Calculated properties

According to PBE+D3, hcp Cd (P63/mmc) has an average volume per atom of 22 Å3/atom. Measurements on Cd (P63/mmc) find a volume of 21.59 Å³/atom (diffraction). According to optB86b-vdW, aluminum arsenide (AlAs) has an average volume per atom of 23 Å3/atom. When AlAs (F-43m) is measured, the volume is 22.67 Å³/atom (diffraction).